First-principles data

## monoclinic O11P2SrTa2 (#8)
DFT-PBEsol results
atomic volume: 13.8 Å^3/atom

## Rb3K2CuAsP (R-3m), R-3m order with 100% unlike pairs
PET-MAD-S 1.6 (machine-learned potential) results
atomic volume: 31.6 Å^3/atom

## orthorhombic Al4AsN2Sb (#25), (100) plane strained biaxially by +2%
PET-OMAD-S (machine-learned potential) results
remark: doubtful: it relaxed to a cell whose proportions differ from the given one's by over 8%
atomic volume: 17.0 Å^3/atom

## Nb8Ni (I4/mmm)
DFT-PBEsol results
atomic volume: 16.7 Å^3/atom

## orthorhombic Co5Mo2Ru (#38)
DFT-PBEsol results
atomic volume: 11.6 Å^3/atom

## tetragonal Co3Hf2Y (#123)
MACE-MPA-0 (machine-learned potential) results
atomic volume: 16.6 Å^3/atom

## monoclinic FeMn5 (#8), (100) plane strained biaxially by -0.8%
MEAM (force field) results
atomic volume: 12.3 Å^3/atom

## Pb2ZrTiO6 (Pmm2)
DFT-PBEsol results
atomic volume: 13.6 Å^3/atom

## hexagonal Ca6Si5SnSr6 (#174), (0001) plane strained biaxially by +0.75%
DFT (r2SCAN) results
atomic volume: 31.5 Å^3/atom

## orthorhombic O8Ti3W (#71)
DFT-PBEsol results
remark: doubtful
atomic volume: 10.6 Å^3/atom

## tetragonal PtTa4Ti5 (#123)
DFT-PBEsol results
atomic volume: 16.5 Å^3/atom

## RbCuCaS2 (Cmme)
PET-OMAD-S (machine-learned potential) results
atomic volume: 28.1 Å^3/atom

## monoclinic GeO4Sr2 (#14)
DFT-PBEsol results
atomic volume: 14.8 Å^3/atom

## tetragonal CoNbSe2 (#115)
r2SCAN+rVV10 results
atomic volume: 21.2 Å^3/atom

## monoclinic Cl3CsIIn2Tl (#6)
PET-MAD-S 1.6 (machine-learned potential) results
atomic volume: 38.1 Å^3/atom

## triclinic C18H12ClN3O3 (#2)
HSE06+D3 results
atomic volume: 10.3 Å^3/atom
observed: volume 10.51 Å³/atom (293 K, diffraction)

## monoclinic IrTa9 (#12), uniaxially strained by -1% along [010]
DFT-PBEsol results
atomic volume: 17.1 Å^3/atom

## tetragonal Co2HfSi2 (#139), uniaxially strained by +1% along [110]
DFT-PBEsol results
atomic volume: 13.0 Å^3/atom

## trigonal Ga2In2PSb3 (#156)
LAK results
atomic volume: 31.6 Å^3/atom

## C10H14O4Pt (P-1)
rVV10 results
atomic volume: 9.2 Å^3/atom
observed: volume 9.54 Å³/atom (200 K, diffraction)

## monoclinic C8H8I4 (#14), uniaxially strained by +1% along [010]
rVV10 results
atomic volume: 15.2 Å^3/atom

## wurtzite InAs (P63mc)
hybrid DFT (HSE06) results
atomic volume: 28.4 Å^3/atom
observed: InAs (F-43m): volume 27.79 Å³/atom (diffraction)

## hexagonal PRbZn (#187)
r2SCAN+D3(BJ)+SOC results
atomic volume: 25.5 Å^3/atom

## BaHfSb2O8 (C2/m)
MACE-MPA-0 (machine-learned potential) results
atomic volume: 18.2 Å^3/atom